- orthorhombic CuSc (space group Cmcm): LDA (VWN) DOS within ~0.2 eV of E$_{F}$ 0.835 states/eV per atom
- alpha-PtO2 (space group P-3m1), sheet, 2 layers: r²SCAN+D3(BJ) calculated min. direct gap 2.376 eV
- orthorhombic NaBiS$_{2}$ (space group Fdd2): GGA-PBE a-axis lattice constant 8.130 Å, unit-cell parameter b 11.80 Å, cell length c 8.157 Å, density 5.027 g cm⁻³, average nearest-neighbour interatomic distance 2.720 Å, closest atom–atom distance 2.668 Å
- monoclinic ordered Sn$_{0.125}$Ge$_{0.875}$S$_{0.125}$Se$_{0.875}$ (space group Pm), neutral selenium vacancy (V$_\text{Se}$) (site 4 of 7), 32 atoms per supercell: optB88-vdW calculated largest energy gap near the Fermi level 0.695 eV, calculated ε(lowest unoccupied) − ε(highest occupied) 0.695 eV
- Hg6Se5Te (space group P3m1), neutral Hg vacancy (site 5 of 6), 36-atom cell, from the pure elements: r²SCAN+D3(BJ)-ATM (remark: doubtful: it includes the strain energy of another functional's geometry) energy of formation 2.3 eV
- monoclinic Tl$_{3}$AsSe$_{2}$S (space group Cm): r²SCAN average volume per atom 29 Å³/atom
- cristobalite-like GeSe$_{2}$ (space group I$\bar{4}$2d): LDA calculated min. direct gap 1.494 eV; vs observed: GeSe2 (P21/c): band gap 2.74 eV (at an unstated temperature)
- hexagonal TaGe$_{2}$(0001) surface (space group P6$_{2}$22), 13.5 Å slab: GGA-PBE vacuum work function 4.2 eV